Benchmark for ZnAu2(CN)4 (C2/c)

Volume
- calculated, r2SCAN+rVV10: 16.79 Å³/atom
- expt.: 18.57 Å³/atom (293 K, diffraction)